crystal & symmetry & case & observed & method & volume [Å³ per atom] \\
\hline
LuIn$_{3}$ & #221 & - & volume = 23.59 Å³/atom (diffraction) & PBEsol & 23.2 \\
cubic lanthanum cobaltate & #221 & - & volume = 11.15 Å³/atom (diffraction) & PBEsol & 10.8 \\
B$_{2}$NP & #187 & - & - & rev-vdW-DF2 & 12.3 \\
CsPbClI2 & Pmmm & at 1 GPa & - & PET-OMAD-S (machine-learned potential) & 39.8 \\
β-Bi$_{2}$Pd & - & -1.2% biaxial strain in the (001) plane & unstrained Bi2Pd (I4/mmm): volume = 24.46 Å³/atom (diffraction) & LDA & 23.7 \\
tetragonal barium metatitanate & - & - & volume = 12.86 Å³/atom (diffraction) & PBE & 13.4 \\
AgSe2NbO7 & Cmcm & - & volume = 14.10 Å³/atom (293 K, diffraction) & vdW-DF-cx & 13.7 \\
ordered PbSe$_{0.5}$Te$_{0.5}$ & #166 & - & - & PET-MAD-S 1.6 (machine-learned potential) & 32.4 \\